DFT results

| Formula | Space group | Case | Method | Remark | Cell volume per atom [Å^3/atom] | experiment |
|---|---|---|---|---|---|---|
| Na$_{2}$CdSnTe$_{4}$ | I$\bar{4}$ | - | HISS+SOC | - | 38.2 | - |
| ordered Sn$_{0.5}$Ge$_{3.5}$C | I$\bar{4}$m2 | +2% (100) biaxial strain | DFT (r2SCAN) | - | 19.6 | - |
| In3Ga2As2P3 | R3m | - | PET-MAD-S 1.6+D3(BJ) (machine-learned potential) | - | 24.2 | - |
| HfIrGe$_{2}$ | P4/nmm | - | DFT (PBEsol) | - | 16.7 | - |
| AgCuAl2O4 | P-6m2 | +1% biaxial strain in the (0001) plane | DFT (r2SCAN) | - | 10.6 | - |
| ordered InI$_{0.5}$Cl$_{0.5}$Br$_{2}$ | P1 | - | PET-OMat-S+D3(BJ) (machine-learned potential) | - | 32.3 | - |
| Zr4RuAlN2 | P-6m2 | - | PET-MAD-S 1.6 (machine-learned potential) | - | 15.8 | - |
| CoCu$_{8}$ | I4/mmm | - | DFT (r2SCAN) | - | 11.5 | - |
| InGaSe$_{3}$ | Cmc2$_{1}$ | - | rVV10 | - | 26.8 | - |
| CuPd$_{3}$ | I4/mmm | - | OFR2 | - | 13.9 | - |
| ordered SnSe$_{0.6}$Te$_{0.4}$ | C2/m | - | DFT (r2SCAN) | - | 29.2 | - |
| La$_{3}$Bi$_{2}$Te | Immm | - | hybrid DFT (HSE06) | - | 35.5 | - |
| InGa$_{2}$AsP$_{2}$ | I$\bar{4}$m2 | - | MS-B86bl | - | 23.3 | - |
| GeSiC2 | P-4m2 | at 2.5 GPa | DFT (PBEsol) | - | 10.9 | - |
| ZrTiSnSe$_{6}$ | P3m1 | [0001] axis strained uniaxially by +1.5% | r²SCAN+D3(BJ) | - | 24.9 | - |
| Mg$_{3}$Zn$_{3}$S$_{2}$Se$_{2}$Te$_{2}$ | C2 | - | DFT (r2SCAN) | - | 25.3 | - |
| VWGe4 | C2/m | - | hybrid DFT (HSE06) | - | 14.6 | - |
| BaMn$_{2}$Sn$_{2}$ | I4/mmm | - | DFT (r2SCAN) | - | 26.6 | - |
| LiLaTe$_{2}$ | P3m1 | - | TM | doubtful: the cell isn't fully relaxed | 33.6 | - |
| ordered Sc$_{0.75}$Ga$_{0.25}$N | Cmmm | -1.5% (010) biaxial strain | PET-OMAD-S (machine-learned potential) | - | 10.6 | - |
| ordered In$_{0.25}$Al$_{0.75}$P$_{0.25}$As$_{0.75}$ | Pmm2 | under an applied pressure of 2 GPa | DFT (PBEsol) | - | 22.8 | - |
| RbClF$_{2}$ | C2/m | - | DFT (r2SCAN) | - | 24.1 | - |
| VP | I41md | - | TPSS | - | 13.1 | VP (P63/mmc): volume = 13.62 Å³/atom (diffraction) |
| CsTlHfF$_{6}$ | P312 | - | vdW-DF3-opt2 | - | 22.7 | - |